Task: estimate the HSE06 result for an Y_Ba center in rhombohedral TaBiBa2O6 (1-in-6 replacement).
Answer: calculated largest gap near EF 2.918 eV and calculated energy gap between occupied and unoccupied states 0.000 eV
In the lab, TaBiBa2O6 (R-3) shows a band gap of 3.2 eV (film, 40 nm, optical absorption).

Task: estimate the HSE06 result for a Bi_Te center in AlCdSbTe in R3m, no. 160 (1-in-7 replacement).
Answer: calculated largest gap near EF 1.206 eV and calculated energy gap between occupied and unoccupied states 0.000 eV

Task: estimate the HSE12 result for F substituting for O (next to 1 B and 1 P) in BaBPO5 in P3121 (1 in 15).
Answer: calculated largest gap near EF 3.905 eV, calculated energy gap between occupied and unoccupied states 3.228 eV, total spin magnetic moment of the cell 1 μB and maximum spin magnetic moment on a single atom 0.317 μB

Task: estimate the HSE03 result for stannite SnZnCu2S4.
Answer: calculated largest gap near EF 1.055 eV and calculated energy gap between occupied and unoccupied states 1.055 eV

Q: What does HSE06 give for KYTe2 in R-3m?
A: The calculated largest gap near EF is 2.027 eV and the calculated energy gap between occupied and unoccupied states is 2.027 eV.

Q: What does HSE06 give for a neutral V_O center (site 2 of 2) in BiBaO3 in R3, no. 146 (supercell of 30 atoms)?
A: The calculated largest gap near EF is 2.517 eV and the calculated energy gap between occupied and unoccupied states is 2.517 eV.

Q: What does HSE12s give for a neutral V_Se center (next to 1 Ag, 2 Na and 3 Y) in AgY2NaSe4 in P2/m, no. 10 (supercell of 32 atoms)?
A: The calculated largest gap near EF is 2.325 eV and the calculated energy gap between occupied and unoccupied states is 2.325 eV.

Task: estimate the HSE06 result for Te substituting for I (site 1 of 2) in Na2GaI3 in C2/m (1 in 15).
Answer: calculated largest gap near EF 2.130 eV, calculated energy gap between occupied and unoccupied states 0.709 eV, total spin magnetic moment of the cell 1 μB and maximum spin magnetic moment on a single atom 0.222 μB

Q: What does HSE06 give for Cu2CaO2 in I41/amd, no. 141?
A: The calculated largest gap near EF is 2.877 eV and the calculated energy gap between occupied and unoccupied states is 2.877 eV.

Q: What does HSE06 give for Al3In2P2As3 in C2, no. 5?
A: The calculated largest gap near EF is 2.118 eV and the calculated energy gap between occupied and unoccupied states is 2.118 eV.

Task: estimate the HSE06 result for a Sc_In center in wolframite-type TaInO4 (1-in-4 replacement).
Answer: calculated largest gap near EF 5.356 eV and calculated energy gap between occupied and unoccupied states 5.356 eV

Task: estimate the HSE06 result for a neutral V_O center (next to 1 Pd) in PdRa2O3 in Immm, no. 71 (supercell of 30 atoms).
Answer: calculated largest gap near EF 1.224 eV and calculated energy gap between occupied and unoccupied states 1.224 eV

Q: What does HSE06 give for kesterite-type SnCu2MgSe4 (remark: doubtful)?
A: The calculated largest gap near EF is 1.095 eV.

Q: What does HSE06 give for BaLiSb in P63/mmc, no. 194?
A: The calculated largest gap near EF is 1.291 eV and the calculated energy gap between occupied and unoccupied states is 1.291 eV.

Q: What does HSE06 give for a Nb_Ta center in TaLaNaKO5 in P4/nmm, no. 129 (1-in-4 replacement)?
A: The calculated largest gap near EF is 5.146 eV and the calculated energy gap between occupied and unoccupied states is 5.146 eV.

Q: What does r2SCAN+rVV10 give for Cu substituting for Mg (6-fold site) in Mg2Mo3O8 in P63mc (1 in 4) (remark: doubtful: a label or description may not fit the structure that was computed)?
A: The calculated largest gap near EF is 0.678 eV and the calculated energy gap between occupied and unoccupied states is 0.000 eV.

Q: What does HSE06 give for P substituting for S (site 2 of 2) in ZnIn2S2Se2 in P1 (1 in 10)?
A: The calculated largest gap near EF is 1.439 eV, the calculated energy gap between occupied and unoccupied states is 1.439 eV, the total spin magnetic moment of the cell is 1 μB and the maximum spin magnetic moment on a single atom is 0.475 μB.

Q: What does HSE06 give for La2Se3 in P21/m, no. 11?
A: The calculated largest gap near EF is 1.430 eV and the calculated energy gap between occupied and unoccupied states is 1.430 eV.
When La2Se3 (I-43d) is measured, the band gap is 2.3 eV.

Q: What does RS-DDH give for a neutral V_O center (next to 1 Ga, 1 Sb and 1 Ta) in TaGa2SbO8 in Cmmm, no. 65 (supercell of 24 atoms)?
A: The calculated largest gap near EF is 3.242 eV and the calculated energy gap between occupied and unoccupied states is 3.242 eV.

Task: estimate the LDA result for an Al_N center in AgBC4N4 in P-43m, no. 215 (1-in-16 replacement) (remark: doubtful).
Answer: calculated largest gap near EF 1.946 eV

Task: estimate the r2SCAN result for a Co_C center in CN in Pnnm, no. 58 (1-in-16 replacement) (remark: doubtful).
Answer: calculated largest gap near EF 0.976 eV

Task: estimate the HSE06 result for a Mo_Zn center in Ta2ZnO6 in P42/mnm, no. 136 (1-in-4 replacement).
Answer: calculated largest gap near EF 2.096 eV, calculated energy gap between occupied and unoccupied states 0.907 eV and total spin magnetic moment of the cell 2 μB
In the lab, undoped Ta2ZnO6 (Pbcn) shows a band gap of 4.36 eV.

Q: What does r2SCAN+D3(BJ) give for a N_O center (next to 1 Ge and 2 Zr) in TiZr2GeO8 in Cmmm, no. 65 (1-in-32 replacement)?
A: The calculated largest gap near EF is 1.401 eV and the calculated energy gap between occupied and unoccupied states is 1.401 eV.

Task: estimate the HSE06 result for Cd substituting for Ga (site 2 of 2) in InGa4Te7 in Pmn21 (1 in 8).
Answer: calculated largest gap near EF 0.492 eV, calculated energy gap between occupied and unoccupied states 0.442 eV, total spin magnetic moment of the cell 1 μB and maximum spin magnetic moment on a single atom 0.242 μB